Co1 Mo1 Pt2 [#25], spiral order, spins rotating in 90° steps | HSE | net moment 0.00 μB/atom
Au4 Hf1 [#87] | PET-OMAD-S (machine-learned potential) | bulk modulus 161 GPa
F6 Mg1 Re1 [#148], under 10 GPa | TASK | largest spin moment on one atom 2.808 μB
C26H10F2N4S2 [P-1], at 2 GPa | rVV10 | volume 10.0 Å³/atom; vs observed: C26H10F2N4S2 (P-1) at ambient pressure: volume 11.63 Å³/atom (298 K, diffraction)
RuPtP [F-43m], +0.5% biaxial strain in the (110) plane | PBEsol+DMFT | largest lasting moment of a d shell in the paramagnet 0.037 μB | largest instantaneous moment of a d shell 1.462 μB | mass enhancement of the quasiparticles 1.110
Cr1 Pt3 Se8 [#12] | PBEsol+DMFT | largest lasting moment of a d shell in the paramagnet 3.194 μB | largest instantaneous moment of a d shell 3.424 μB
C1 N3 Nb1 Ti3 [#38] | PET-OMat-S (machine-learned potential) | shear modulus (Hill average) 158.6 GPa | Young's modulus (Hill average) 396.5 GPa | Poisson's ratio (Hill average) 0.250 | longitudinal speed of sound in a polycrystal 8.941 km/s | transverse speed of sound in a polycrystal 5.163 km/s | elastic Debye temperature 788.6 K
Al1 In1 Na2 Se4 [#82] | PET-OMAD-S+D3(BJ) (machine-learned potential) (remark: doubtful: it relaxed to a cell whose proportions differ from the given one's by over 8%) | volume 25.7 Å³/atom
Cu16 Rh4 Ta3 Ti1 [#215] | BEEF-vdW | density of states within about 0.4 eV of the Fermi level 0.474 states/eV per atom
Mg1 Mn1 O2 [#11], +2.25% shear, axes [100] and [010] | GGA-PBEsol | largest spin moment on one atom 4.307 μB | energy relative to the unstrained cell 1.134 meV/atom | shear stress 1.621 GPa
B1 Mn3 [#62] | MACE-MPA-0 (machine-learned potential) | lowest optical phonon at the zone centre (negative if imaginary) 126.8 cm⁻¹
Al1 Ga3 In2 Zn2 [#71] | r²SCAN (remark: doubtful: the k-mesh, or the interpolation on it, may be too coarse) | lattice constant a 4.178 Å | lattice constant b 4.205 Å | lattice constant c 17.11 Å
A15 Mo3Al [Pm-3n], +0.75% biaxial strain in the (111) plane | GGA-PBEsol | theoretical band gap 0.00 eV; vs observed: unstrained Mo3Al (Pm-3n): band gap 0 eV (a metal, no gap)
C10H16N2O2 [#2], under 1 GPa | r2SCAN+D3(BJ) (remark: doubtful: the cell may not be fully relaxed; without LO-TO splitting) | top optical phonon 3456 cm-1
Cs2PbO2 [P-1] | r²SCAN | lattice constant a 7.873 Å | lattice constant b 8.144 Å | lattice constant c 10.96 Å | density 5.793 g/cm³ | mean distance to the nearest neighbour 2.477 Å | shortest distance from O to its first shell of neighbours 2.124 Å
Ni1 O3 Zn2 [#164] | SevenNet-l3i5 (machine-learned potential) | bulk modulus 180 GPa